Ba₂ZrTiO₆ (Pmm2), +1.5% uniaxial strain along [001] | DFT-PBEsol | energy relative to the unstrained cell: 1.536 meV/atom | uniaxial stress, positive in tension: 2.530 GPa
La₃YO₆ (R-3) | SevenNet-0 (machine-learned potential) | energy of formation: -3.51 eV per atom
zinc-blende ZnSe (F-43m) | PBE+D3 (remark: without LO-TO splitting) | top optical phonon: 211 cm⁻¹ [measured: highest zone-centre phonon = 205 cm⁻¹ (zinc blende, powder, 300 K, Raman scattering)]
KAsSiO (R3m) | DFT-PBEsol | energy of formation: -0.53 eV per atom
ordered Ge₁.₅Si₁.₅N₄ (R3) | DFT (LDA) | elastic Debye temperature: 798.6 K
SnGeO4 (Pmn21) | DFT-PBE (remark: without LO-TO splitting) | top optical phonon: 743 cm⁻¹
Sc2GaAlO6 (P-6m2), +2.4% uniaxial strain along [11-20] | DFT-PBEsol | energy relative to the unstrained cell: 3.794 meV/atom | uniaxial stress, positive in tension: 4.878 GPa
CsLiSnN₂ (P-4m2), -0.5% biaxial strain in the (001) plane | DFT (r2SCAN) (remark: doubtful) | hole mass (harmonic mean over directions): 1.600 m_e
MgZn₂S₃ (Pmm2) | DFT (r2SCAN) | volume: 20.6 Å³ per atom
Tl₂SnPbI₆ (P4/mmm) | DFT-PBE (remark: doubtful: it includes the strain energy of another functional's geometry) | energy of formation: -0.62 eV per atom
potassium hexabromoselenate (Fm-3m), +1% uniaxial strain along [110] | PET-OMat-S (machine-learned potential) | energy relative to the unstrained cell: 0.104 meV/atom | uniaxial stress, positive in tension: 0.100 GPa
LaBiAl₂O₆ (P4₂/mcm), -2% biaxial strain in the (001) plane | r2SCAN+D3(BJ) | mean electron mass: 0.44 electron masses
PbFCl-type zirconium oxysulfide, +1% biaxial strain in the (001) plane | DFT (LDA) | computed band gap: 0.64 eV
K2TaSbO6 (Fm-3m), at 9 GPa | PW91 | computed smallest direct gap: 2.683 eV
rock-salt tantalum carbide (Fm-3m) | DFT-PBE | energy of formation: -0.64 eV per atom [measured: formation enthalpy = -143.1 kJ/mol (cubic, 298 K)]
Zr₂Sn₂SSe₇, 2D slab, +1.2% uniaxial strain in its plane, at right angles to a shortest lattice vector | PET-MAD-S 1.6 (machine-learned potential) | energy relative to the unstrained cell: 0.925 meV/atom | uniaxial stress, positive in tension: 0.599 N/m